GGA-PBEsol predicts that Ta2CrMn3 (R-3m, no. 166) (spins parallel) has a magnetization M of 0.43 μB per atom.

HISS predicts that MoRu3Ni2 (Amm2) (+2% uniaxial strain along [100]) (remark: doubtful: the k-mesh, or the interpolation on it, may be too coarse) has a DOS near E_F (about ±0.2 eV) of 0.661 states/eV per atom.

SCAN gives KSrHgSb (P-43m) an average volume per atom of 33.6 Å³/atom.

PET-OMat-S (machine-learned potential) predicts that ScNiO3 (Pnma) (remark: without LO-TO splitting) has a maximum zone-center phonon frequency (no LO-TO splitting) of 597 cm^-1.

r²SCAN gives BaIrGeO6 (P312, no. 149) (+2% biaxial strain in the (0001) plane) a magnetization M of 0.33 μB per atom.

r²SCAN gives Y6Ag4AlGa (C2/m, no. 12) (+0.8% biaxial strain in the (010) plane) an average volume per atom of 23.9 Å³/atom.

r²SCAN predicts that Ta8Co2AlGa (P422, no. 89) (-1% biaxial strain in the (001) plane) has an average volume per atom of 16.0 Å³/atom.

DFT-LDA gives Zr6NiBi2 (P-62m, no. 189) an enthalpy of formation of -0.44 eV per atom.

HISS+SOC predicts that BaSrTaNbO6 (F-43m, no. 216) has a calculated E_g of 0.00 eV.

PET-OMat-S (machine-learned potential) predicts that Co3Ga2Al2 (R-3m, no. 166) has a bulk modulus of 142 GPa.

r²SCAN gives MgCd2SnO4 (Imm2) (at 20 GPa) an a of 5.489 angstrom, a cell parameter along the b axis of 5.611 angstrom, a c-axis lattice parameter of 6.227 angstrom, a crystallographic density D_x of 7.478 g/cm3, an avg. NN distance r_NN of 2.063 angstrom and a minimum distance from Mg to its nearest neighbors of 1.981 angstrom.

HSE06+D3 gives C14H8S2 (P2_1/c, no. 14) a calculated lowest direct band-gap energy E_dir of 3.485 eV. Measurements on C14H8S2 (P21/c) find an optical gap of 3.25 eV (powder, absorption edge in diffuse reflectance).

HSE predicts that CsB3S5 (P1, no. 1) (+3% uniaxial strain along [100]) has an average volume per atom of 24.4 Å³/atom.

r²SCAN predicts that NbFe4Rh (F-43m) (spins up-up-down-down) has a magnetization M of 0.00 μB per atom.

HSE predicts that Ti2Co (I4/mmm) (-1.2% uniaxial strain along [110]) has a calculated E_g of 0.00 eV. In experiments on unstrained Ti2Co (Fd-3m), the band gap is 0 eV (a metal, no gap).

r2SCAN+D3(BJ) gives W2Re3S6Se4 (Cm, no. 8) a calculated E_g of 0.00 eV.

DFT-LDA gives SnGeSe2 (Pmn21) (remark: doubtful: it includes the strain energy of another functional's geometry) an energy relative to the ordered P21/c structure of 1.724 meV/atom.

WC predicts that Sc2GeO5 (C2/c, no. 15) (-1% uniaxial strain along [010]) has an average electron effective mass of 1.03 m_e.

DFT-LDA gives CsBaP (F-43m, no. 216) an average electron effective mass of 0.26 m_e.

r²SCAN predicts that HfZrN2O (I4mm, no. 107) has a bulk modulus of 165 GPa.

HSE gives CaIn5O8 (F-43m) a calculated E_g of 0.00 eV.

r²SCAN gives CuZnAlSe3 (Cm, no. 8) a calculated lowest direct band-gap energy E_dir of 1.060 eV.

GGA-PBEsol predicts that Cr7Ga3 (C2/m, no. 12) (remark: doubtful) has a DOS near E_F (about ±0.2 eV) of 0.541 states/eV per atom, a spin polarisation of the electronic states near the Fermi level of -12.96 %, a G_H of 81.09 GPa, a Young's modulus E in the Hill approximation of 206.1 GPa, a largest atomic spin magnetic moment of 1.833 Bohr magnetons and a ν (Hill average) of 0.271.

rev-vdW-DF2 predicts that C10H10AuN2Te8 (P-1, no. 2) has an enthalpy of formation of 0.25 eV per atom.

SevenNet-l3i5 (machine-learned potential) gives Ce2CN2O2 (P-3m1, no. 164) an average volume per atom of 15.9 Å³/atom.

GGA-PBEsol predicts that magnesium sulphide (MgS) (P6_3mc, no. 186) has a hole effective mass (harmonic mean over directions) of 0.745 m_e.

MACE-MPA-0 (machine-learned potential) predicts that CaGe2Te3 (Immm) has a lowest ω_opt(Γ) (< 0 if imaginary) of -82.51 cm^-1.

HSE gives delafossite CuAlO2 (R-3m) (-2% uniaxial strain along [0001]) an average volume per atom of 9.9 Å³/atom. Experimentally, unstrained CuAlO2 (R-3m) has a volume of 10.04 Å³/atom (diffraction).

TM predicts that NbPt7 (Fm-3m) has an average volume per atom of 15.3 Å³/atom.

DFT-LDA predicts that VFeIrNi (Pmmm, no. 47) (-1% biaxial strain in the (001) plane) (remark: doubtful) has a magnetization M of 0.36 μB per atom.

DFT-LDA gives Na2BeGeP2 (P3m1, no. 156) an enthalpy of formation of -0.38 eV per atom.

SevenNet-l3i5+D3(BJ) (machine-learned potential) predicts that Li2Bi2O2SSe (P4mm, no. 99) has a C44 of 25.31 GPa, a ν (Hill average) of 0.319, a polycrystalline longitudinal sound velocity of 3.993 km/s, an isotropic aggregate V_S of 2.059 km/s and an elastic Debye temperature θ_D of 268.1 K.